First-principles data

| formula | space group | system | method | remark | result | measured |
|---|---|---|---|---|---|---|
| Ti3Cr2N5 | C2/m | - | PBEsol | - | density of states within about 0.2 eV of the Fermi energy 0.314 states/eV per atom; spin polarization near the Fermi level -44.72 %; largest on-site spin moment 1.781 Bohr magnetons | - |
| Bi1 Mn1 | P6₃/mmc, hexagonal | (101̄0) face, slab thickness = 11.0 Å | r2SCAN | - | work function φ 4.33 eV | - |
| Th5Bi3 | P63/mcm | - | LDA | doubtful: it includes the strain energy of another functional's geometry | formation energy from the elements -0.43 eV atom⁻¹ | - |
| ilmenite-type LiAsO₃ | R3̄, rhombohedral | (112̄0) face, slab thickness = 9.6 Å | HSE06@PBE | - | VBM depth below vacuum 8.82 eV | - |
| GaAlAsSb | Cm | (010) surface, 10.5 Å film | HSE06@PBE | - | VBM depth below vacuum 5.16 eV | - |
| Al5 Fe2 Ni3 | C2/m, monoclinic | - | PBE | - | density of states within about 0.2 eV of the Fermi energy 0.489 states/eV per atom | - |
| Al1 Li1 S2 | R3m, rhombohedral | (112̄0) face, slab thickness = 5.7 Å | PBE+D4 | - | calculated minimum direct band gap 2.058 eV | - |
| orthorhombic PtGe | - | (100) face, slab thickness = 8.6 Å | PBE | doubtful: it includes the strain energy of another functional's geometry | surface energy per unit area 1.23 J m⁻² | - |
| Ge1 Hg1 Se2 | Pmn2₁, orthorhombic | - | r2SCAN | - | calculated minimum direct band gap 0.667 eV | - |
| Si5GeN8 | R-3m | - | PBEsol | - | calculated energy band gap 2.35 eV | - |
| zinc-blende TlBi | - | (110) face, slab thickness = 5.0 Å | PBE | - | surface energy per unit area 0.15 J m⁻² | - |
| vacancy-ordered double perovskite Cs₂PtI₆ | - | - | PBEsol | - | B0 11 GPa | - |
| ordered Zr₀.₂₅Ti₀.₇₅O₂ | Cm, monoclinic | neutral vacant Ti site (site 3 of 3), 36-atom supercell | PBEsol | - | calculated largest eigenvalue gap in the neighborhood of the Fermi level 1.425 eV; calculated gap between the highest occupied and lowest unoccupied levels 0.000 eV | - |
| Au4 Ti1 | I4/m, tetragonal | (001) face, slab thickness = 5.9 Å | PBEsol | - | surface energy per unit area 1.75 J m⁻² | - |
| C1 Ge2 O2 | I4̄m2, tetragonal | - | PBE+D3 | without LO-TO splitting | top zone-centre optical mode 769 1/cm | - |
| Pd1 Pt1 S2 Te2 | Pm, monoclinic | - | r²SCAN+rVV10 | - | density of states within about 0.4 eV of the Fermi energy 0.330 states/eV per atom | - |
| Hf2 S6 Ti1 | C2/m, monoclinic | 2D sheet, 2-layer | HSE03 | - | calculated energy band gap 1.11 eV | - |
| As3 Ga1 In2 | P3m1, trigonal | (112̄0) face, slab thickness = 10.7 Å | PBE | - | VBM depth below vacuum 4.88 eV | - |
| hexagonal close-packed Ru | - | (101̄0) face, slab thickness = 4.7 Å | r2SCAN | doubtful: it includes the strain energy of another functional's geometry | surface energy per unit area 2.99 J m⁻² | - |
| Cd1 F6 Sn1 | R3̄, rhombohedral | In substituting for Cd, 1-in-4 replacement | PBEsol | - | a 5.393 Å; lattice constant c 14.80 Å; average bond length at the dopant site (6 nearest neighbors) 2.136 Å; ΔV/V (per-atom volumes) 1.413 % | - |
| beta-Sn3N4 | P63/m | (0001) surface, 8.7 Å film | PBE | - | work function φ 5.72 eV | - |
| Au1 In1 Te2 | P3m1, trigonal | (112̄0) face, slab thickness = 6.8 Å | PBEsol | - | VBM depth below vacuum 5.09 eV | - |
| CoCrSi2 | P21 | (100) surface, 13.7 Å film | MACE-MPA-0 (machine-learned potential) | - | surface energy per unit area 2.39 J m⁻² | - |
| O2 Ti1 | Pnma, orthorhombic | (001) face, slab thickness = 18.1 Å | PBE | - | VBM depth below vacuum 6.58 eV | O2 Ti1 (P42/mnm): ionisation energy 7.36 eV (single crystal, (001) face, photoelectron spectroscopy) |